Computed values

Task: estimate the PBEsol+D3(BJ) result for fluorite-type SrCl2 (space group Fm-3m) (-0.8% uniaxial strain along [110]).
Answer: mean atomic volume 26.6 Å³ per atom
Experimentally, unstrained SrCl2 (Fm-3m) has a volume of 28.23 Å³/atom (diffraction).